DFT results

| Formula | Space group | System | Functional | Remark | Result | experiment |
|---|---|---|---|---|---|---|
| Pb8S4SeTe3 | P-1 | neutral Pb vacancy (site 3 of 4), 32-atom cell | HSE06 hybrid DFT | - | theoretical widest DOS gap near the Fermi level E_F 1.153 eV; theoretical E_gap (HOMO-LUMO) 0.000 eV | - |
| ZrTi3Au4 | P4mm | neutral interstitial O atom (O_{i}), periodic cell with 32 atoms | BEEF-vdW | - | D(E) averaged from about 0.4 eV below to about 0.4 eV above E_F 0.594 states/eV per atom | - |
| CaSb2O4 | C2/m | 2D slab, 2-layer stack | PET-OMAD-S+D3(BJ) (machine-learned potential) | - | cleavage energy E_cl 0.6 J m⁻² | - |
| Mn2Cr3GaS8 | R-3m | substitutional Fe impurity at the Mn site (Fe_{Mn}), 1/4 substitution | r2SCAN+rVV10 | - | total magnetic moment per cell 1 μ_B; maximum site-projected spin moment 4.234 μ_B | - |
| KAlTi2O6 | C2/c | (0 1 0) surface plane, 11.4 Å thick layer | DFT (PBEsol) | - | surface formation energy 1.2 J m⁻² | - |
| WMoRu5Co | Amm2 | substitutional Pd impurity at the Co site (Pd_{Co}), 1/4 substitution | r2SCAN+rVV10 | doubtful: it includes the strain energy of another functional's geometry | substitution energy E_sub -0.3 eV | - |
| AcScO3 | Imma | neutral O-site vacancy (V_{O}) (4-fold site), periodic cell with 30 atoms | HSE06 hybrid DFT | - | maximum host-atom displacement 0.076 Å | - |
| Sc5SbTe4 | I4/m | neutral Te-site vacancy (V_{Te}), periodic cell with 30 atoms | r2SCAN meta-GGA | - | average outward breathing displacement of the defect's nearest neighbours -0.496 Å; maximum host-atom displacement 1.341 Å | - |
| Hf3InN | Cmcm | neutral In vacancy, 30-atom cell, from the pure elements | HSE06 hybrid DFT | doubtful: it includes the strain energy of another functional's geometry | defect formation enthalpy ΔH_f 2.7 eV | - |
| PdCu2Au2 | C2/m | - | r2SCAN meta-GGA | - | formation energy per atom -0.1 eV per atom | - |
| BaSrRhGe | R3m | (11-20) surface, 8.6 Å film | DFT (PBEsol) | - | D(E) averaged from about 0.2 eV below to about 0.2 eV above E_F 0.729 states/eV per atom | - |
| Bi2S2Se | R-3m | - | rVV10 | - | direction-averaged hole mass m_h (harmonic mean) 0.387 mₑ; arithmetic mean of the Voigt and Reuss shear moduli 21.75 GPa; Young's modulus (Voigt–Reuss–Hill average) 54.81 GPa; elastic stiffness c11 86.30 GPa; elastic stiffness c12 27.43 GPa | - |
| Cd2OS | Pmmn | - | MACE-MPA-0 (machine-learned potential) | - | volume per atom 18 Å3/atom | - |
| Ta2WMn | Pmma | (1 0 0) surface plane, 8.9 Å thick layer | r2SCAN+rVV10 | - | surface formation energy 3.4 J m⁻² | - |
| Ta2O5 | Cmmm | substitutional Mo impurity at the Ta site (Mo_{Ta}), doped with 25% molybdenum | r2SCAN meta-GGA | doubtful | maximum site-projected spin moment 0.577 μ_B | - |
| CsAu2F7 | C2/c | (0 0 1) surface plane, 12.6 Å thick layer | HSE06 hybrid DFT | - | theoretical E_g^dir 4.146 eV | - |
| Zn2ZrGe2 | Cmcm | (0 0 1) surface plane, 9.5 Å thick layer | DFT (PBEsol) | - | surface formation energy 1.4 J m⁻² | - |
| cotunnite-type MnF2 | Pnma | neutral F-site vacancy (V_{F}) (3-fold site), Mn-rich limit, 24-atom supercell | r2SCAN+rVV10 | not the ground state | defect formation enthalpy ΔH_f 1.4 eV | - |
| MnPt2Zn8 | Immm | (0 0 1) surface plane, 10.5 Å thick layer | DFT (PBEsol) | not the ground state | D(E) averaged from about 0.2 eV below to about 0.2 eV above E_F 0.449 states/eV per atom; maximum site-projected spin moment 2.929 μ_B | - |
| NiAu5 | C2/m | (100) surface, 17.5 Å film | HSEsol | - | D(E) averaged from about 0.2 eV below to about 0.2 eV above E_F 0.353 states/eV per atom | - |
| Ag2GeS3 | Imm2 | - | r2SCAN meta-GGA | - | volume per atom 22 Å3/atom | Ag2GeS3 (Cmc21): volume 22.06 Å³/atom (diffraction) |
| Zr2VFe3 | P6_3/mmc | - | MACE-MPA-0 (machine-learned potential) | - | formation energy per atom -0.3 eV per atom | - |
| rock salt ThC | Fm-3m | (0 0 1) surface plane, 13.2 Å thick layer | r2SCAN+SOC | - | surface formation energy 0.9 J m⁻² | - |
| V2Te3 | C2/m | 2D slab, layer number N = 1 | rVV10 | - | work function 4.7 eV | - |
| Pt5Ni | P-62m | - | DFT (PBEsol) | - | a 4.694 Å; unit-cell parameter c 4.552 Å; density 19.77 g/cc; average nearest-neighbour interatomic distance 2.697 Å; minimum interatomic distance 2.684 Å | - |
| eta-Ti3N2 | R-3m | (11-20) surface plane, 8.9 Å thick layer | DFT (PBEsol) | - | work function 3.1 eV | - |
| chalcopyrite ZnSnAs2 | - | substitutional In impurity at the Zn site (In_{Zn}), 1/8 substitution | r2SCAN meta-GGA | doubtful | substitution energy E_sub 0.7 eV | - |
| HfVSi2O7 | C2 | neutral O vacancy (site 2 of 4), 33-atom cell, from the pure elements | r2SCAN+D3(BJ)-ATM | - | defect formation enthalpy ΔH_f 6.1 eV | - |
| RbNaO | P4/nmm | (100) surface, 10.1 Å film | HLE17 | - | electron affinity 1.4 eV | - |
| NaTaO3 | Cmcm | - | r2SCAN meta-GGA | - | a 7.723 Å; cell length b 7.807 Å; unit-cell parameter c 7.823 Å | - |
| TiV3C2P2 | P3m1 | (11-20) surface plane, 4.6 Å thick layer | HSEsol | doubtful: it includes the strain energy of another functional's geometry | surface formation energy 2.9 J m⁻² | - |
| Sr2HgO2Br2 | C2/m | neutral Sr-site vacancy (V_{Sr}), periodic cell with 28 atoms | r2SCAN meta-GGA | - | theoretical widest DOS gap near the Fermi level E_F 3.188 eV; theoretical E_gap (HOMO-LUMO) 0.185 eV | - |